Calculated properties

Compound, Space group, Functional, Result, measured
triclinic hilgardite (Ca₂B₅O₉Cl·H₂O), P1, r2SCAN, V/N 10 A^3/atom, "volume 10.24 Å³/atom (297 K, diffraction)"
orthorhombic Ba₂Ge₃Te, Cmcm, "r2SCAN+rVV10, from the Fermi surface", average plasma frequency 4.14 eV, -
CdBrF, R-3m, r2SCAN+D4, crystal density 5.57 g/cm³; E_compound − E_competing phases 12 meV/atom, -
monoclinic ScCuP₂, P2₁/m, r2SCAN, crystal density 4.69 g/cm³; E_compound − E_competing phases 36 meV/atom; cohesive energy (E_coh) 4.57 eV atom⁻¹; density of states at the Fermi energy 0.15 per eV per atom, -
orthorhombic CClF₃, Cmc2₁, r2SCAN, Cl EFG V_zz 39.27 10²¹ V/m²; asymmetry parameter of the electric field gradient at the chlorine site 0.00; pure quadrupole resonance frequency of ³⁵Cl 38.79 MHz; ³⁵Cl quadrupolar coupling constant C_Q 77.58 MHz, -
NdBO3, Pnma, "a learned potential, quasi-harmonic to first order, on a structure that the potential relaxed and DFT didn't", "orientationally averaged coefficient of linear thermal expansion α at room temperature from a machine-learned interatomic potential 11.4 ×10⁻⁶ K⁻¹; average Grüneisen parameter at room temperature from a machine-learning potential 1.70; α_V K_T (300 K, ML potential) 4.05 MPa/K; α_a(300 K) from a machine-learned interatomic potential 9.1 ×10⁻⁶ K⁻¹; b-axis CTE at room temperature (ML potential) 6.9 ×10⁻⁶ K⁻¹; MLIP-predicted c-axis CTE at room temperature 18.2 ×10⁻⁶ K⁻¹", -
MoO2Cl2, Fmm2, r2SCAN+rVV10, theoretical lowest direct bandgap 2.58 eV, -
hexagonal Na₂Ta₃O₆, P6₃22, "r2SCAN+rVV10, from the optical spectrum", Drude plasma frequency 2.17 eV, -